Computed values

formula & symmetry & experiment & theory & remark & volume [Å³/atom] \\
\hline
perovskite YGaO3 & Pnma & - & HSE06 & - & 11.0 \\
Cs2PbCl2IBr & Fmm2 & - & r2SCAN & - & 43.1 \\
NbSe2I2 & C2/m & - & PET-OMAD-S+D3(BJ) (machine-learned potential) & doubtful: it relaxed to a cell whose proportions differ from the given one's by over 8% & 26.3 \\
Hf3TiS3Se5 & Pm & - & rVV10 & - & 23.9 \\
Bi3SbTe2 & C2/c & - & PBEsol & - & 31.9 \\
MgNi3 & P63/mmc & - & SevenNet-l3i5 (machine-learned potential) & - & 12.1 \\
YSnSi & Fdd2 & - & PET-OMAD-S (machine-learned potential) & - & 23.4 \\
Sc3RuGa2Zn3 & P-62m & - & HISS & - & 17.5 \\
niobium oxydibromide & C2 & - & HSE06+D3 & - & 23.4 \\
CoNi2Au3Sn6 & C2/m & - & MACE-MPA-0 (machine-learned potential) & - & 20.2 \\
La2Y3PdPt & P-1 & - & PET-OMat-S (machine-learned potential) & - & 28.5 \\
TiTaCo2Ni4 & Pmm2 & - & MACE-MPA-0 (machine-learned potential) & - & 12.2 \\
ordered TiW0.5Mo0.5C2 & R3m & - & r2SCAN & - & 10.2 \\
SmCuO2 & R-3m & volume = 16.51 Å³/atom (diffraction) & r2SCAN & - & 16.5 \\
Ag4TiSiTe6 & Cm & - & HSE06 & - & 31.1 \\
Al2Ga2N2PSb & Amm2 & - & PET-OMat-S (machine-learned potential) & - & 17.1 \\
Au2HgSiSSe3 & Cm & - & PET-OMat-S (machine-learned potential) & doubtful: it relaxed to a cell whose proportions differ from the given one's by over 8% & 27.1 \\
MgCd2Se2Te & Cmc21 & - & r2SCAN & - & 29.9 \\
KLiTiCrSe4 & P2/m & - & PBEsol & - & 20.9 \\
Co3AgCu2 & Pm & - & EAM (force field) & - & 12.6 \\
Au9In3BiSb2 & R3 & - & r2SCAN & - & 22.7 \\
Na4UO5 & I4/m & - & PBEsol & - & 13.1 \\
Ta16Cu2Au2Al3Ga & I422 & - & PBEsol & - & 16.7 \\
Y2LuScS6 & C2/m & - & LDA & - & 20.0 \\